{"formula": "Ir4Mn", "sg": "#12", "case": "at 8 GPa", "xc": "rMS-RPBEl", "calculated band gap [eV]": 0.00}
{"formula": "FeNi4Pd4PtV2", "sg": "#1", "xc": "HSE06", "remark": "doubtful: the cell isn't fully relaxed", "calculated band gap [eV]": 0.00}
{"formula": "orthorhombic AgCNS", "sg": "Pnnm", "xc": "HSE06", "calculated band gap [eV]": 3.59, "observed": "AgCNS (C2/c): band gap = 3.4 eV (powder, nanostructure, diffuse reflectance)"}
{"formula": "ordered Mg0.75Zn0.25O", "sg": "#65", "case": "constrained to the Mg3MnO4 lattice", "xc": "N12-SX", "calculated band gap [eV]": 5.17}